Computed values

compound; symmetry; system; method; remark; result; experiment
cubic perovskite CsCaF3; Pm-3m; +1.12% shear strain between [110] and [001]; DFT (PBEsol); -; "elastic strain energy 0.194 meV atom⁻¹; shearing stress (τ) 0.262 GPa"; -
cubic perovskite PbSnO3; Pm-3m; -; r2SCAN meta-GGA; -; m_e* 0.27 m0; -
Pb3CdSeTe3; Pmmm, no. 47; -1.2% uniaxial deformation along [010]; DFT (PBEsol); doubtful; elastic strain energy 1.807 meV atom⁻¹; -
RbCdScN2; P-4m2, no. 115; -; MACE-MPA-0 (machine-learned potential); -; "C44 2.43 GPa; Poisson's ratio (Voigt–Reuss–Hill average) 0.338"; -
HfPtS4; P2/m; -; PBE+D3(BJ); -; "mass density 7.034 g cm⁻³; mean NN distance 2.441 Å; lattice parameter a 5.635 Å; lattice parameter b 3.590 Å; cell length c 5.862 Å; ∠(a, c) of the conventional cell 92.30 degrees"; -
Fe2GaN; P21; -; DFT (PBEsol); -; "lattice parameter a 4.361 Å; lattice parameter b 4.653 Å; cell length c 4.390 Å; mass density 7.818 g cm⁻³; mean NN distance 1.942 Å; ∠(a, c) of the conventional cell 111.2 degrees"; -
PbAl2Te4; I422, no. 97; -; rev-vdW-DF2; -; "directionally averaged hole effective mass (harmonic mean) 0.479 m0; Hill shear modulus 13.42 GPa; E_VRH 34.95 GPa; C11 36.58 GPa; C12 26.71 GPa"; -
CuCrO2; C2/m; -; mBJ; -; total magnetic moment per atom 0.00 Bohr magnetons per atom; -
SnGeSiN4; Pm, no. 6; -; PBE0@PBE; -; calculated E_g 3.43 eV; -
RuIn3; P42/mnm, no. 136; +3% uniaxial deformation along [110]; DFT (PBE); -; mean lateral strain ε_lat -0.881 %; -
Pb4Sb2S5Te2; R-3m, no. 166; -; r2SCAN meta-GGA; -; directionally averaged hole effective mass (harmonic mean) 0.140 m0; -
BaSnHf2O6; Amm2, no. 38; +1.5% uniaxial deformation along [100]; PBE0@PBE; -; calculated E_g 5.17 eV; -
MgPtO2; R-3m, no. 166; uniaxial [11-20] strain of +3%, laterally clamped; SevenNet-0 (machine-learned potential); -; "elastic strain energy 2.903 meV atom⁻¹; uniaxial normal stress (compression negative) 2.537 GPa"; -
hexagonal La2O3; P-3m1; -; PET-OMAD-S (machine-learned potential); doubtful: it relaxed to a cell whose proportions differ from the given one's by over 8%; mean atomic volume 15.8 Å^3/atom; La2O3 (Ia-3): volume = 18.62 Å³/atom (diffraction)
Bi3SbTe6; -; two-dimensional (2D) nanosheet, biaxially strained in plane by +0.8%; DFT (PBEsol); -; ionization potential 5.29 eV; -
SnSi5; C2/m, no. 12; (100)-plane biaxial strain: +3%, cell clamped out of plane; DFT-LDA; -; calculated direct gap E_g,dir 0.370 eV; -
SrGeMoO6; P312; -2.25% biaxial strain in the (11-20) plane; DFT (PBE); -; m_e* 0.81 m0; -
Mn2Tl2O5; Cmc21, no. 36; -; PBE+U; -; calculated E_g sampled on the k-grid (possibly larger than the full-zone gap, set to 0 when less than 0.1 eV) 0.00 eV; -
MgCd2PbO4; Amm2; -; DFT (PBE); -; "mass density 6.213 g cm⁻³; mean NN distance 2.141 Å; lattice parameter a 3.592 Å; lattice parameter b 8.799 Å; cell length c 8.800 Å; average nearest-neighbor distance at the 4-coordinate Pb site 2.368 Å"; -
CaMg2Bi2; P-3m1, no. 164; lattice fixed to that of CaMg2Sb2; r2SCAN meta-GGA; -; "C33 80.59 GPa; C44 31.94 GPa; Poisson's ratio (Voigt–Reuss–Hill average) 0.254; v_L (polycrystal) 3.848 km/s; polycrystalline shear wave velocity 2.210 km/s; elastic-constant Debye temperature T_D 239.2 K"; -
LaRh2As2; P4/nmm, no. 129; biaxially strained by +0.75% in the (001) plane; vdW-DF; -; mean atomic volume 20.3 Å^3/atom; -
Ta4TiNbC2N4; P3m1, no. 156; -; DFT (PBE); -; "mass density 11.87 g cm⁻³; mean NN distance 2.218 Å; lattice parameter a 2.984 Å; cell length c 17.14 Å; average nearest-neighbor distance at the 6-coordinate Ti site 2.225 Å"; -
BaHgO2; R-3m; +0.8% uniaxial strain along [1-100]; HSE06@PBE; -; calculated direct gap E_g,dir 4.190 eV; -
HfSiO4; P63mc, no. 186; -; HSE06@PBE; -; calculated direct gap E_g,dir 6.396 eV; -